Task: estimate the HSEsol result for Va_Sn (q = 0) (site 1 of 2) in Ag12InSn3 (No. 123) (32 atoms/cell) (remark: doubtful).
Answer: density of electronic states g(E) within roughly 0.4 eV on either side of the Fermi level 0.286 states/eV per atom

As measured, InS (Pnnm) has a band gap of 2.11 eV (orthorhombic, single crystal, 10 K, optical absorption).
Q: What does HSE06 give for InS (Pnnm)?
A: The calculated maximum bandgap in the neighbourhood of the Fermi energy is 2.528 eV and the calculated HOMO-LUMO gap is 2.528 eV.

Task: estimate the DD-PBE0 result for Sb substituting for Si in SrSiO3 (Pna21) (1 in 8).
Answer: calculated HOMO-LUMO gap 4.262 eV, net spin magnetisation per cell 1 μB and maximum local spin moment 0.288 μB

Q: What does PBEsol give for AlBAs2(11-20) (No. 160) (d_slab = 9.2 Å)?
A: The surface energy is 0.6 J m-2.

Task: estimate the PET-OMat-S (machine-learned potential) result for TaTi4C5(001) (No. 87) (d_slab = 8.7 Å).
Answer: surface energy 1.5 J m-2

Task: estimate the r2SCAN result for TiAl(0001) (No. 166) (d_slab = 9.1 Å).
Answer: work function Φ 4.4 eV

Q: What does PBEsol give for In_Sn in hexagonal Mn3Sn (site fraction 1/6)?
A: The density of electronic states g(E) within roughly 0.4 eV on either side of the Fermi level is 1.333 states/eV per atom, the spin polarization near the Fermi level is 33.67 % and the maximum local spin moment is 1.649 μB.

Q: What does r2SCAN+D3(BJ)-ATM give for a neutral Te vacancy (next to 2 Cd and 2 Zn) in Cd3ZnSe2Te2 (Pm) (32-atom cell, from the pure elements) (remark: doubtful: it includes the strain energy of another functional's geometry)?
A: The formation enthalpy is 3.0 eV.

Task: estimate the r2SCAN result for Mg3ZnAl3Ge2(10-10) (No. 189) (d_slab = 17.5 Å).
Answer: density of electronic states g(E) within roughly 0.2 eV on either side of the Fermi level 0.273 states/eV per atom

Task: estimate the WC result for B1 InP.
Answer: density of electronic states g(E) within roughly 0.4 eV on either side of the Fermi level 0.483 states/eV per atom

Q: What does r2SCAN+rVV10 give for Pb_Ge in Zr3GeO8 (No. 121) (site fraction 1/4)?
A: The energy of substitution is 3.7 eV.

Q: What does r2SCAN-L give for Va_O (q = 0) (site 1 of 3) in SrPbHf2O6 (No. 44) (30-atom supercell, elemental reference states) (remark: doubtful: it includes the strain energy of another functional's geometry)?
A: The formation enthalpy is 6.3 eV.

Q: What does HSE06 give for Ba3CaCo2Na2N2 (No. 69)?
A: The calculated VBM–CBM gap is 0.0 eV.

Q: What does WC give for Va_P (q = 0) in SrAuP (No. 47) (24-atom supercell, elemental reference states) (remark: doubtful: it includes the strain energy of another functional's geometry)?
A: The formation enthalpy is 1.8 eV.

Task: estimate the PET-OMat-S+D3(BJ) (machine-learned potential) result for AlGa5N5P (No. 1).
Answer: arithmetic mean of the Voigt and Reuss shear moduli 90.13 GPa, Hill-averaged Young's modulus 225.2 GPa, frequency of the highest optical mode at Γ in the computed cell 686.7 cm-1, energy of mixing ΔE_mix (reference states: Al6N5P and Ga6N5P, both in space group R3) 4.672 meV atom⁻¹, Poisson's ratio (Voigt–Reuss–Hill average) 0.249 and Vickers hardness predicted by an empirical model 13.61 GPa

Q: What does r2SCAN+D3(BJ) give for Va_H (q = 0) in VTe2H (No. 160) (28 atoms/cell)?
A: The net spin magnetisation per cell is 1 μB and the maximum local spin moment is 0.387 μB.

Task: estimate the PBEsol result for Si substituting for V in Na3VO3S (R3c) (1 in 4).
Answer: net spin magnetisation per cell 1 μB and maximum local spin moment 0.226 μB

Q: What does r2SCAN give for a slab model of the (11-20) surface of SrLaZn2Si2 (roughly 8 angstroms thick, using the ordered phase's crystallographic axes, outermost lanthanum atoms replaced by gadolinium) (remark: doubtful: the cells may be in different spin or electronic states, so their differences needn't come from the stated change)?
A: The density of electronic states g(E) within roughly 0.2 eV on either side of the Fermi level is 0.421 states/eV per atom.

Task: estimate the PBEsol result for P substituting for O (site 2 of 3) in ScAu3O6 (P-1) (8.33% P) (remark: doubtful).
Answer: net spin magnetisation per cell 0.339 μB and maximum local spin moment 0.110 μB

Q: What does optB88-vdW give for Ta2Pt3S2Se8 (No. 2)?
A: The density of electronic states g(E) within roughly 0.4 eV on either side of the Fermi level is 0.312 states/eV per atom.

Task: estimate the r2SCAN result for Ni_Fe in YFe2O4 (No. 10) (site fraction 1/8) (remark: doubtful: the cell's symmetry or starting geometry may have kept it from a lower structure).
Answer: lattice parameter a 6.065 Å, unit-cell edge length b 3.498 Å, c 8.370 Å, average distance from the dopant site to its 5 nearest neighbors 2.172 Å and volumetric strain based on volume per atom -0.550 %

Q: What does PBEsol give for TaMo7(10-10) (No. 166) (d_slab = 3.9 Å)?
A: The density of electronic states g(E) within roughly 0.2 eV on either side of the Fermi level is 1.034 states/eV per atom.

Task: estimate the r2SCAN+D4 result for InGa4P2As3(100) (No. 119) (d_slab = 8.0 Å).
Answer: CBM depth below vacuum 3.9 eV

Task: estimate the r2SCAN+SOC result for Va_Cu (q = 0) in K4AuCuAs2 (No. 12) (32-atom supercell, elemental reference states) (remark: doubtful: it includes the strain energy of another functional's geometry).
Answer: formation enthalpy 0.9 eV